DFT results

Within DFT-PBEsol, K$_2$CdCl$_2$Br$_2$ (I4/mmm, tetragonal) is found to have a volume of 30.9 Å³ per atom.
Within MACE-MPA-0 (machine-learned potential), LiZn2GaO4 (I-42m) is found to have a bulk modulus of 110 GPa.
Ag$_2$CaSiS$_4$ (Pmn2$_1$, orthorhombic) was studied in PBE0, where its computed band gap equals 3.70 eV.
Within MACE-MPA-0+D3(BJ) (machine-learned potential), InAlS$_2$Se (Cmc2$_1$, orthorhombic) is found to have a shear modulus (Hill average) of 20.51 GPa, a Young's modulus (Hill average) of 52.43 GPa and a Poisson's ratio (Hill average) of 0.278.
Within DFT-PBEsol, Sr2Al3GaSe8 (Pm) (on the lattice of Ba2Al3GaSe8) (remark: doubtful) is found to have a mean electron mass of 0.55 electron masses.
When unstrained Y2O3 (Ia-3) is measured, the refractive index is 1.92 (at 589 nm). A-type yttrium sesquioxide (-3% uniaxial strain along [11-20], other dimensions held) was studied in HSE06+BSE, where its refractive index at 589 nm with excitons equals 2.164.
Ba$_2$CeSnO$_6$ (Fm$\bar{3}$m, cubic) was studied in AM05+U (remark: doubtful), where its hole mass (harmonic mean over directions) equals 1.580 m_e.
spinel Ge$_2$SiN$_4$ (-0.75% biaxial strain in the (001) plane) was studied in PET-OMat-S (machine-learned potential), where its energy relative to the unstrained cell equals 1.604 meV/atom and its mean in-plane stress, positive in tension equals -3.612 GPa.
Within SevenNet-l3i5 (machine-learned potential), Ti$_3$SnC (Pm$\bar{3}$m, cubic) is found to have an energy of formation of -0.72 eV per atom.
Within MACE-MPA-0 (machine-learned potential), cadmium germanium nitride (I$\bar{4}$2d, tetragonal) is found to have a bulk modulus of 145 GPa.
Within HISS+SOC, C$_2$H$_4$N$_2$S$_2$ (P2$_1$/c, monoclinic) is found to have a mean electron mass of 1.20 electron masses.
Fe$_5$Co$_3$ (I4/mmm, tetragonal) was studied in DFT (r2SCAN), where its density of states within about 0.2 eV of the Fermi level equals 0.278 states/eV per atom, its spin polarisation near the Fermi level equals -4.62 %, its shear modulus (Hill average) equals 120.3 GPa, its Young's modulus (Hill average) equals 301.9 GPa, its elastic constant C11 equals 388.6 GPa and its elastic constant C12 equals 84.67 GPa.
Within DFT (r2SCAN), SrCuO$_6$I (P312, trigonal) is found to have a volume of 13.7 Å³ per atom.
Within rMS-RPBEl, Co$_7$Au$_2$ (P$\bar{3}$1m, trigonal) is found to have a density of states within about 0.2 eV of the Fermi level of 0.808 states/eV per atom, a spin polarisation near the Fermi level of -64.09 % and a largest spin moment on one atom of 1.854 μB.
Au3Ag4 (Immm) (+0.75% uniaxial strain along [100]) was studied in SevenNet-l3i5 (machine-learned potential), where its energy relative to the unstrained cell equals 0.202 meV/atom and its uniaxial stress, positive in tension equals 0.452 GPa.
MgSc$_2$Ir (P4/mmm, tetragonal) was studied in DFT (r2SCAN), where its volume equals 20.5 Å³ per atom.
Within hybrid DFT (HSE06), Li$_2$InBiCl$_6$ (R$\bar{3}$, rhombohedral) is found to have a volume of 29.4 Å³ per atom.
Measurements on unstrained Pt3Sn (Pm-3m) find a volume of 16.00 Å³/atom (diffraction). L12 Pt$_3$Sn (+2% uniaxial strain along [111]) was studied in DFT-PBEsol, where its volume equals 16.2 Å³ per atom.
4H-gallium monoselenide was studied in PET-OMat-S+D3(BJ) (machine-learned potential), where its shear modulus (Hill average) equals 18.25 GPa, its Young's modulus (Hill average) equals 45.73 GPa, its elastic constant C11 equals 90.84 GPa, its elastic constant C12 equals 26.32 GPa, its elastic constant C13 equals 9.59 GPa and its elastic constant C33 equals 37.38 GPa.
Within rVV10, indium(II) selenide (C2/m, monoclinic) (+2% uniaxial strain along [100], other dimensions held) (remark: doubtful: it relaxed to a cell whose proportions differ from the given one's by over 8%) is found to have an energy relative to the unstrained cell of 3.307 meV/atom and a uniaxial stress, positive in tension of 1.863 GPa.
MnPt$_3$O$_8$ (R$\bar{3}$m, rhombohedral) was studied in LDA+U, where its largest spin moment on one atom equals 3.259 μB.
rocksalt cadmium monoxide (+0.75% uniaxial strain along [001]) was studied in DFT (LDA), where its lowest optical phonon at the zone centre (negative if imaginary) equals 246.1 cm⁻¹.
Within DFT (r2SCAN), Ni$_5$Ge (C2/m, monoclinic) is found to have a net moment of 0.28 μB per atom.
ScCl3 (Pmmn) was studied in HSE06+D3, where its computed smallest direct gap equals 4.574 eV and its median energy of the optical transitions equals 9.736 eV.